Calculated properties

AuF4Ga in Cmmm
functional: PBE+D3(BJ)
remark: doubtful: the gap is so narrow that the bands may be inverted
orientationally averaged effective hole mass (harmonic average): 1.987 m_0

Hf2O8SnZr in Amm2
functional: TPSS
conduction-band effective mass: 0.60 m_0

TiAl (titanium monoaluminide) in P-6m2
functional: PET-OMat-S (machine-learned potential)
ΔHf: -0.3 eV per atom
measured: TiAl (P4/mmm): formation enthalpy -73 kJ/mol (from fcc Al and alpha-Ti)

ordered Sc0.75Al0.25N in P2_1/m, biaxially strained by -2.4% in the (001) plane
functional: DFT (PBEsol)
volume per atom: 10 Å^3/atom

Co4NiSi10 in I4/mmm, biaxially strained by -2% in the (110) plane
functional: DFT (PBEsol)
remark: doubtful: the differences between the cells may be largely numerical noise or rounding
average DOS within approximately ±0.4 eV of the Fermi level: 0.274 states/eV per atom

ordered NiGe0.25Si0.75 in R3, biaxially strained by +3% in the (0001) plane
functional: DFT (r2SCAN)
calculated VBM–CBM gap: 0.0 eV

Sn2SSe3 in P3m1
functional: PBE+D3(BJ)
ρ: 5.654 g/cc
avg. NN distance rNN: 2.687 Å
cell parameter a: 3.797 Å
c: 11.91 Å
average distance from the Sn site to its 6 nearest neighbors: 2.694 Å

HfPdSi in Pnma, +2.25% shear deformation between [001] and [010]
functional: DFT (PBE)
avg. NN distance rNN: 2.560 Å
shortest Hf nearest-neighbour distance: 2.731 Å
maximum distance from Hf to its first-shell neighbors: 3.468 Å

ordered Mg0.5Cd0.5Te0.75Se0.25 in C2, -1.5% biaxial strain parallel to (001), zero out-of-plane strain
functional: PW91
orientationally averaged effective hole mass (harmonic average): 0.305 m_0

SSeSn in P2/m, uniaxial [001] strain of +2%
functional: PBE+D3(BJ)
maximum distance from Se to its first-shell neighbors: 2.729 Å
average strain perpendicular to the loading direction: -0.631 %

argutite (germanium oxide)
functional: DFT (PBE)
volume per atom: 10 Å^3/atom
measured: volume 9.26 Å³/atom (diffraction)

Ba3ZrTi2O9 in Pmm2, +1.2% biaxial strain in the (001) plane
functional: DFT (r2SCAN)
maximum distance from Zr to its first-shell neighbors: 2.166 Å
εzz (z normal to the (001) plane): -1.020 %

Li6MnO4 in P4_2/nmc
functional: DFT (r2SCAN)
calculated band gap on the k-point mesh, which may exceed the true gap (0 if below 0.1 eV): 2.51 eV

rocksalt cadmium(II) sulfide, starting from the halite prototype
functional: PBE+D3(BJ)
total energy per atom referenced to the zinc-blende (B3) structure: 48.27 meV per atom

ordered In0.5Ga0.5Sb in P3m1
functional: PET-OMAD-S+D3(BJ) (machine-learned potential)
remark: without LO-TO splitting
top zone-centre optical mode: 212 cm^-1

ordered BeIr2Ga0.5Al0.5 in R-3m, biaxially strained by -1.6% in the (0001) plane
functional: DFT (r2SCAN)
calculated VBM–CBM gap: 0.0 eV

ZrSSe, sheet, +3% biaxial strain in its plane
functional: HSE06@PBE
calculated direct band gap: 2.470 eV

Co4GeTi in P-6m2
functional: MACE-MPA-0 (machine-learned potential)
elastic modulus C44: 22.44 GPa

F4FeKNa in I4mm, at 3 GPa
functional: PBE0
maximum local spin moment: 3.385 μ_B

anatase HfO2 in I41/amd
functional: DFT (r2SCAN)
remark: doubtful: it includes the strain energy of another functional's geometry
relative energy vs. the P21/c polymorph: 32.66 meV per atom

fcc aluminium, at 16 GPa
functional: DFT (LDA)
average DOS within approximately ±0.2 eV of the Fermi level: 0.347 states/eV per atom
⟨vF⟩: 14.69 10⁵ m/s
direction-averaged Drude plasma frequency: 12.47 eV
mean ρ0 × λ over crystal directions: 5.070 10⁻¹⁶ Ω m²
measured: Al (Fm-3m) at ambient pressure: plasma energy 14.8 eV, product of resistivity and mean free path 7.6 10⁻¹⁶ Ω m² (single crystal, by Fuchs' model, residual resistivity against thickness)

Al2Si2Sr in P-3m1
functional: PW91
volume per atom: 23 Å^3/atom

Mg4HfSiO8 in C2/m
functional: DFT (r2SCAN)
cell parameter a: 10.31 Å
b: 5.905 Å
c: 5.964 Å
ρ: 4.826 g/cc
avg. NN distance rNN: 1.894 Å
lattice angle β of the conventional cell: 125.1 degrees

Ag3NaS2 in Fd-3m
functional: DFT (LDA)
cell parameter a: 12.03 Å
ρ: 6.272 g/cc
avg. NN distance rNN: 2.493 Å
measured: a = 12.358 Å (diffraction)

AlGaO3 in Pmn2_1, biaxially strained by +1% in the (001) plane
functional: HSE06@PBE
calculated direct band gap: 4.309 eV
measured: AlGaO3 (alloy, R-3c): band gap 6.45 eV (film, XPS energy-loss onset)

Ge2O8SiW in C2/m
functional: SevenNet-0+D3(BJ) (machine-learned potential)
incompressibility: 216 GPa

SnGe in Cm
functional: DFT (PBE)
cell parameter a: 6.175 Å
b: 5.617 Å
c: 11.08 Å
ρ: 6.617 g/cc
avg. NN distance rNN: 2.770 Å
lattice angle β of the conventional cell: 90.39 degrees

BiO6Sc2Ti in R3
functional: PET-OMat-S (machine-learned potential)
lowest optical phonon frequency at Γ (imaginary shown as negative): 80.90 cm^-1

BiNa6Sb in P-6m2
functional: DFT (LDA)
isotropic shear modulus μ (Hill approximation): 12.26 GPa
isotropic Young's modulus in the Voigt–Reuss–Hill (VRH) scheme: 30.43 GPa
elastic modulus C11: 41.07 GPa
elastic modulus C12: 15.62 GPa
elastic modulus C13: 3.92 GPa
elastic modulus C33: 47.36 GPa

ordered Sn0.4Ge0.6Se0.4Te0.6 in Cm, +3% biaxial strain parallel to (001), zero out-of-plane strain
functional: PW91
remark: doubtful: the gap is so narrow that the bands may be crossed or inverted
calculated VBM–CBM gap: 0.1 eV

wurtzite InP in P63mc, -1% uniaxial strain along [0001]
functional: DFT (PBEsol)
calculated VBM–CBM gap: 0.6 eV
measured: InP (P63mc): band gap 1.42 eV (nanostructure, 300 K, photoluminescence)

KNbSe2 in P6_3/mmc, biaxially strained by -1% in the (0001) plane
functional: PET-OMAD-S (machine-learned potential)
lowest optical phonon frequency at Γ (imaginary shown as negative): 39.86 cm^-1